Simulation summary

Crystal, Space group, System, experimental value, Method, Remark, Result
rhombohedral S2 Se2 Te1 Zn5, No. 160, +1.5% (10-10) biaxial strain, -, MACE-MPA-0 (machine-learned potential), without LO-TO splitting, top zone-centre optical mode 295 cm-1
Hf2WSb, P4/mmm, -, -, LDA (VWN), -, average DOS within approximately ±0.2 eV of the Fermi level 0.715 states/eV per atom; average Fermi velocity 4.190 10⁵ m/s
Zn2AlNO2, Cmc21, -, -, PBEsol, -, mh* (harmonic average over directions) 0.976 m_e; G_VRH 61.66 GPa; Hill-averaged Young's modulus 163.7 GPa; Voigt-Reuss-Hill Poisson ratio ν_VRH 0.327; longitudinal sound speed in the polycrystalline material 6.928 km/s
monoclinic Mo2 Se8 Zr1, No. 12, -, -, r2SCAN, doubtful: it includes the strain energy of another functional's geometry, heat of formation -0.45 eV/atom
rhombohedral Ba1 Cl6 Na2 Sn1, No. 146, -, -, PBEsol, without LO-TO splitting, top zone-centre optical mode 214 cm-1
hexagonal Au1 Pt5, No. 189, -, -, HSE06, -, heat of formation 0.11 eV/atom
A15 Cr3Si, -, -1% (111) biaxial strain, -, r2SCAN, -, average DOS within approximately ±0.2 eV of the Fermi level 0.642 states/eV per atom; energy relative to the unstrained structure 3.754 meV atom⁻¹; half-trace of the in-plane stress tensor (compression negative) -5.493 GPa
trigonal Br3 Cl1 H2 Sc2, No. 156, -, -, r²SCAN+D3(BJ), without LO-TO splitting, top zone-centre optical mode 1118 cm-1
tetragonal Ag1 Br2 Rb1, No. 129, -, -, PBEsol, -, heat of formation -1.12 eV/atom
tetragonal Ag2 B1 Ga1 Se4, No. 82, -, -, HSEsol, -, computed direct band gap 1.831 eV
tetragonal Sc2 Zn1 Zr1, No. 123, -, -, PBEsol, -, atomic volume 20.3 A^3/atom
CaPtGe, P63/mmc, -, -, LDA, -, average DOS within approximately ±0.2 eV of the Fermi level 0.561 states/eV per atom
tetragonal Se3 Sr1, No. 113, -, -, WC, -, heat of formation -1.01 eV/atom
Co2HfV, P4/mmm, -, -, WC, -, net spin moment 0.76 Bohr magnetons per atom
hexagonal As1 Ti1, No. 194, -, -, MS0, -, atomic volume 17.1 A^3/atom
tetragonal Bi1 In4 Ni1, No. 123, -, -, HSE12s+SOC, -, average DOS within approximately ±0.2 eV of the Fermi level 0.373 states/eV per atom
hexagonal N2 W1, No. 181, -, -, PBEsol, doubtful, static dielectric constant κ 23.2
trigonal Hf3 S1 Te5, No. 156, -, -, rVV10, -, heat of formation -0.90 eV/atom
hexagonal In3 Ir2 Mg3 Pd1, No. 189, -, -, PBEsol, -, average DOS within approximately ±0.2 eV of the Fermi level 0.416 states/eV per atom; G_VRH 44.36 GPa; Hill-averaged Young's modulus 117.9 GPa; elastic stiffness c11 191.0 GPa; elastic stiffness c12 97.20 GPa; elastic stiffness c13 79.88 GPa
NbIrCo, P63/mmc, "+3.6% uniaxial strain along [11-20], other dimensions held", -, PBEsol, without LO-TO splitting, top zone-centre optical mode 238 cm-1
tetragonal Ag1 Cu1 In2 Te4, No. 121, -2% (001) biaxial strain, -, HSE06, -, atomic volume 31.8 A^3/atom
fergusonite LaNbO4, -, +1.2% (001) biaxial strain, "unstrained LaNbO4 (monoclinic fergusonite, C2/c): band gap 4.35 eV (powder, UV-vis diffuse reflectance)", LDA, -, computed direct band gap 3.996 eV
tetragonal Ba2 P1, No. 139, -, -, LDA, -, atomic volume 32.3 A^3/atom
rock-salt CdS, Fm-3m, "+1% biaxial strain in the (110) plane, other dimensions held", "CdS (F-43m): highest zone-centre phonon 246 cm⁻¹ (film, 4.1 nm, 100 K, in situ resonant Raman)", PBEsol, without LO-TO splitting, top zone-centre optical mode 136 cm-1
tetragonal K1 Li2 Rb1 Se2, No. 99, +3% (110) biaxial strain, -, r2SCAN, -, atomic volume 26.8 A^3/atom
trigonal Mg1 O6 Zn5, No. 164, under an applied pressure of 6 GPa, -, HSE06, -, computed direct band gap 3.307 eV
rhombohedral Ca2 Nb1 O6 Sc1, No. 148, -, -, HSE06, without LO-TO splitting, top zone-centre optical mode 830 cm-1
monoclinic Mo1 P2, No. 12, +3% (001) biaxial strain, -, r2SCAN, -, average DOS within approximately ±0.2 eV of the Fermi level 0.309 states/eV per atom; energy relative to the unstrained structure 26.42 meV atom⁻¹; half-trace of the in-plane stress tensor (compression negative) 8.993 GPa
rhombohedral Cd1 F6 Si1, No. 148, -, -, HSE06, without LO-TO splitting, top zone-centre optical mode 719 cm-1
MgTaAu2, P4/mmm, -, -, PBEsol, -, atomic volume 17.1 A^3/atom
rhombohedral ordered BaSe0.5Te0.5, No. 160, -, -, r²SCAN0, -, computed bandgap energy 3.59 eV
LT-ZrMo2O8, -, -1% axial strain in the [010] direction, -, r2SCAN, -, largest Zr–ligand distance in the first coordination shell 2.115 Å; ⟨ε⊥⟩ 0.293 %